crystal, symmetry, system, measured, theory, remark, result
muriate of potash, -, "thin (110)-oriented layer, approximately 8 Å thick, with Rb on the outermost K sites", -, PW91, -, calculated VBM–CBM gap 4.16 eV
RbGeCl3, P21/m, "(100) surface, 21.9 Å film", -, SCAN, -, conduction band minimum below the vacuum level 2.01 eV
Fe2Co3Ni3, No. 47, "Pt_Co (next to 2 Co, 4 Fe and 6 Ni), doped with 8.33% platinum", -, r2SCAN, -, degree of spin polarisation around E_F -61.16 %; net magnetic moment of the simulation cell (spin only) 50.93 μ_B; largest single-site spin moment (m_max) 3.032 μ_B
Hf5ZrAlGaN2, Cm, -, -, r2SCAN, doubtful: it includes the strain energy of another functional's geometry, formation energy per atom -1.14 eV per atom
ordered GeS0.5Se0.5, No. 11, -, -, rev-vdW-DF2, -, mean interlayer spacing ⟨d⟩ 5.375 angstrom
orthorhombic GeS, Pnma, "sheet, 1 layer", GeS (Pnma): electron affinity 4.11 eV (photoemission ionisation energy minus band gap), rev-vdW-DF2, -, conduction band minimum below the vacuum level 3.53 eV
MgZn2Te3, No. 156, -, -, PBEsol, -, calculated VBM–CBM gap 1.14 eV
TiNbCN (11-20), No. 156, 8.9 Å thick layer, -, PBEsol, -, vacuum work function 3.69 eV
Li3CaMnN3, No. 148, "Sb_Ca, 1 in every 4 substituted", -, PBEsol, doubtful: it includes the strain energy of another functional's geometry, substitution energy 4.41 eV
ordered InSe0.5S0.5, No. 160, "two-dimensional structure, 2L", -, LDA, -, calculated VBM–CBM gap 1.04 eV
Al6TeS2Se3, -, two-dimensional structure, -, PBEsol, doubtful, conduction band minimum below the vacuum level 3.88 eV
NbBSi2, R3m, "(11-20) surface, 4.7 Å film", -, PBEsol, -, calculated VBM–CBM gap 0.00 eV
Ge7Si5, No. 156, -, -, MACE-MPA-0 (machine-learned potential), -, c44 40.86 GPa; VRH Poisson's ratio 0.250; empirically predicted hardness H_V 7.143 GPa
ordered W0.25Mo0.75S2, No. 44, "S_i^0, pure-element reservoirs, 24-atom supercell", -, PBE, doubtful: it includes the strain energy of another functional's geometry, defect formation enthalpy ΔH_f 3.68 eV
La2LuAlO6, No. 12, -, -, PBEsol, -, mean bond length at the Al site for 6-fold coordination 1.925 angstrom; mean bond length at the Lu site for 6-fold coordination 2.168 angstrom
zinc(II) selenide, No. 129, "two-dimensional structure, 4L", "ZnSe (cubic, F-43m): electron affinity 4.09 eV", PBE+D3(BJ), -, conduction band minimum below the vacuum level 3.96 eV
Cs2SBr3I3, R3m, -, -, SevenNet-l3i5+D3(BJ) (machine-learned potential), -, average volume per atom 38.4 Å³ per atom
SnGeO4, P-421m, -, -, PBE0@PBE, -, calculated VBM–CBM gap 3.52 eV
delta-titanium dihydride (1 1 1), No. 225, 7.7 Å thick layer, -, r2SCAN, -, density of states N(E) averaged over approximately E_F ± 0.2 eV 0.656 states/eV per atom
Nb4C2PS, No. 187, -, -, PET-OMAD-S (machine-learned potential), -, c44 143.9 GPa
TaPbSe2 (11-20), No. 187, 8.5 Å thick layer, -, LDA, -, vacuum work function 4.37 eV
SnGe2O6, C2, "neutral O vacancy (site 3 of 3), 36-atom cell, from the pure elements", -, r2SCAN, -, defect formation enthalpy ΔH_f 3.40 eV
ordered ZnSn0.5Ge0.5O3, No. 46, -, -, MACE-MPA-0 (machine-learned potential), doubtful: the cell and its end members may not have kept one structure, "energy of mixing ΔE_mix (reference states: ZnGeO3 and ZnSnO3, both in space group Ibam) -3.403 meV/atom"
Co3Ag, No. 221, -, -, WC, -, density of states N(E) averaged over approximately E_F ± 0.4 eV 1.143 states/eV per atom; degree of spin polarisation around E_F -76.83 %; largest single-site spin moment (m_max) 1.798 μ_B
CaHgGeSe3, No. 174, "Ga_Ge, 1 in every 6 substituted", -, PBE, -, calculated largest spacing between adjacent energy levels near the Fermi level 0.630 eV; calculated highest occupied to lowest unoccupied eigenvalue gap 0.000 eV
La2Ni2In, P4/mbm, -, -, PET-OMat-S (machine-learned potential), -, average volume per atom 22.7 Å³ per atom
SnTi2O6, C2, -, -, AM05, -, average volume per atom 18.9 Å³ per atom
Ta2BP, -, "thin (11-20)-oriented layer, roughly 8 angstroms thick, using the ordered phase's crystallographic axes, outermost boron atoms replaced by aluminum", -, r²SCAN+SOC, -, density of states N(E) averaged over approximately E_F ± 0.2 eV 0.569 states/eV per atom
CdMnTe2, P-3m1, "(11-20) surface, 6.1 Å film", -, PBEsol, -, vacuum work function 4.69 eV
lead dibromide, No. 64, "two-dimensional structure, 3L", -, LDA, -, cleaving energy 0.15 J/m^2
Hf4C3N, No. 221, "v_C^0, supercell size: 32 atoms", -, LAK, -, density of states N(E) averaged over approximately E_F ± 0.4 eV 0.171 states/eV per atom
ordered PbSe0.75Te0.25 (1 0 0), No. 12, 21.4 Å thick layer, -, HSEsol, -, calculated E_g^dir 0.975 eV